Calculated properties

With GGA-PBEsol, we obtain for AuIn2Sn2Sb (R-3m) (remark: doubtful) a near-Fermi-level density of states (DOS, window half-width ≈ 0.2 eV) of 0.398 states/eV per atom. Calculations on In3Al2N2P3 (R3m) with PET-OMAD-S (machine-learned potential) (remark: without LO-TO splitting) yield a maximum zone-center phonon frequency (no LO-TO splitting) of 690 cm^-1. With r2SCAN+SOC, we obtain for K2AcLaSe4 (P2/m) an E_form of -2.1 eV/atom. With r2SCAN+rVV10, we obtain for CaMnF6 (R-3) ((0001) in-plane biaxial strain of +1.5%, no out-of-plane cell relaxation) (remark: doubtful: it relaxed to a cell whose proportions differ from the given one's by over 8%) a calculated bandgap energy of 3.6 eV. Calculations on Ni3IrCo4 (C222) with HISS (remark: doubtful: the cell isn't fully relaxed) yield a magnetic moment of 1.5 Bohr magnetons per atom. With r²SCAN, we obtain for zinc-blende ZnTe (uniaxial strain ∥ [111]: -1.6%) a static dielectric constant of 10. Experiment gives unstrained ZnTe (F-43m) a static permittivity of 9.86 (298 K). Calculations on ordered PtSi0.5Ge1.5 (P3m1) with HSE yield an E_form of -0.1 eV/atom. Calculations on NaBeSb (P63/mmc) with GGA-PBEsol yield a V/N of 23 A^3/atom. When it is measured, the volume is 23.10 Å³/atom (diffraction).